First-principles data

Crystal & Space group & Functional & Remark & Result & experiment \\
\hline
CsCl-type ruthenium monoaluminide & - & BEEF-vdW & - & net magnetic moment μ 0.0 μ_B/atom & - \\
MnPSe$_{3}$ (manganese selenophosphate) & R-3 & PBE & - & V/N 27 Å³/atom & - \\
B2 caesium chloride & - & PBEsol & - & V/N 34 Å³/atom & volume 34.84 Å³/atom (diffraction) \\
B2 AlSc & - & optB88-vdW & - & formation energy -0.5 eV per atom & - \\
HgF (dimercury difluoride) & I4/mmm & r2SCAN+rVV10 & - & calculated bandgap 1.6 eV & - \\
orthorhombic calcium zirconium trioxide & Pnma & r2SCAN+D4 & - & bulk elastic modulus 165 GPa & bulk modulus 154 GPa \\
CsCl-type CuSc & - & r2SCAN & - & formation energy -0.3 eV per atom & - \\
AlB2-type uranium diboride & - & revPBE & - & net magnetic moment μ 0.0 μ_B/atom & - \\
TaTl$_{3}$S$_{4}$ & I-43m & PBE0 & - & a-axis lattice constant 7.797 Å & a = 7.67 Å (diffraction) \\
orthorhombic bixbyite manganic oxide & - & PBE+D3 & D3 may have made this false & formation energy -1.7 eV per atom & formation enthalpy -958 kJ/mol, or -1.99 eV/atom (orthorhombic) \\
Ba(IO$_{3}$)$_{2}$·H$_{2}$O & C2/c & BLYP & - & formation energy -1.0 eV per atom & formation enthalpy -1322 kJ/mol for BaH2I2O7, or -1.142 eV/atom (compiled standard thermodynamic table) \\
cubic boron monoarsenide & F-43m & vdW-DF2 & - & elastic modulus C$_{33}$ 239 GPa; elastic modulus C$_{44}$ 128 GPa; elastic modulus C$_{66}$ 128 GPa & C44 149 GPa (zinc blende, single crystal, 300 K, picosecond ultrasonics with literature bulk modulus) \\
CsCuZrS3 & Cmcm & vdW-DF3-opt2 & - & calculated bandgap 0.6 eV & band gap 1.42 eV (diffuse reflectance) \\
Cd$_{2}$SrSb$_{2}$ & P-3m1 & PBE & - & formation energy -0.5 eV per atom & - \\
Heusler MnCo$_{2}$Si & Fm-3m & B3LYP & - & formation energy -0.3 eV per atom & formation enthalpy -169 kJ/mol (at 298 K, by direct synthesis calorimetry) \\
Al$_{3}$Na$_{5}$F$_{14}$ & P4/mnc & r2SCAN & - & V/N 11 Å³/atom & volume 11.63 Å³/atom (diffraction) \\